B2NP (R3m, rhombohedral), +1.5% biaxial strain in the (0001) plane, other dimensions held
functional: GFN1-xTB (tight binding)
energy relative to the unstrained cell: 6.071 meV/atom
mean in-plane stress, positive in tension: 7.134 GPa

MgZnO2 (Cm, monoclinic), +2% biaxial strain in the (100) plane, other dimensions held
functional: DFT (r2SCAN)
mean electron effective mass: 0.29 m_e

face-centered cubic palladium
functional: DFT (PBE)
elastic constant C44: 73.05 GPa
Poisson's ratio (Hill average): 0.368
longitudinal speed of sound in a polycrystal: 4.544 km/s
transverse speed of sound in a polycrystal: 2.079 km/s
elastic Debye temperature: 279.9 K
measured: C44 = 71.7 GPa (single crystal), Poisson's ratio = 0.393 (polycrystal, static optical interferometry), longitudinal speed of sound = 4.599 km/s (298 K, quasi-isotropic), transverse speed of sound = 1.958 km/s (298 K, quasi-isotropic), Debye temperature = 275 K (fcc, calorimetric, approximate)

In3Ga4AlAs8 (Pm)
functional: DFT (PBE)
lattice constant a: 5.893 Å
lattice constant b: 4.177 Å
lattice constant c: 16.80 Å
density: 5.017 g/cm³
mean distance to the nearest neighbour: 2.528 Å
β of the conventional cell: 90.01 °

Ga4Al4P3As5 (Pm, monoclinic), +1.6% uniaxial strain along [010], other dimensions held
functional: PET-OMat-S (machine-learned potential)
energy relative to the unstrained cell: 2.219 meV/atom
uniaxial stress, positive in tension: 1.946 GPa

spinel zinc aluminum sulfide
functional: DFT (PBEsol)
volume: 17.7 Å³/atom
measured: volume = 17.88 Å³/atom (diffraction)

AgAl (R-3m, rhombohedral), +2.4% biaxial strain in the (0001) plane
functional: RPBE
volume: 18.0 Å³/atom

AgAuPdSn (Pm, monoclinic)
functional: WC
density of states within about 0.2 eV of the Fermi level: 0.386 states/eV per atom

GaAl2 (C2/c, monoclinic), at 12 GPa
functional: DFT (PBEsol)
lattice constant a: 4.819 Å
lattice constant b: 8.247 Å
lattice constant c: 4.760 Å
density: 4.631 g/cm³
mean distance to the nearest neighbour: 2.732 Å
shortest distance from Al to its first shell of neighbours: 2.732 Å

wurtzite InSb (P63mc), +1% biaxial strain in the (0001) plane
functional: DFT-LDA
energy relative to the unstrained cell: 1.976 meV/atom
mean in-plane stress, positive in tension: 0.945 GPa

Pb2SnTiO6 (P4mm), at 6 GPa
functional: PET-OMat-S (machine-learned potential)
volume: 13.0 Å³/atom

CaBi2Pb (P4/mmm)
functional: DFT (PBEsol)
bulk modulus: 47 GPa